| formula | space group | case | theory | volume per atom [A^3/atom] | experiment |
|---|---|---|---|---|---|
| hcp Pd | - | - | PBE | 15.4 | Pd (Fm-3m): volume 14.75 Å³/atom (diffraction) |
| zinc-blende SiC | - | -3% uniaxial strain along [110] | r2SCAN | 10.2 | unstrained SiC (F-43m): volume 10.35 Å³/atom (diffraction) |
| hexagonal BaCoO3 | - | - | PET-OMat-S (machine-learned potential) | 13.6 | BaCoO3 (P-6m2): volume 13.11 Å³/atom (diffraction) |
| orthorhombic AuHgPb8 | C222 | - | r²SCAN+rVV10 | 29.2 | - |
| tetragonal In2AlAs3 | I-4m2 | - | PBEsol | 26.3 | - |
| monoclinic Ga5AlN5P | Cm | - | SevenNet-l3i5 (machine-learned potential) | 12.8 | - |
| Rb3Cl2Br | P-6m2 | +2.4% uniaxial strain along [0001] | MACE-MPA-0 (machine-learned potential) | 39.2 | - |
| trigonal GeSi2 | P3m1 | -2.4% biaxial strain in the (11-20) plane | Tersoff (force field) | 20.1 | - |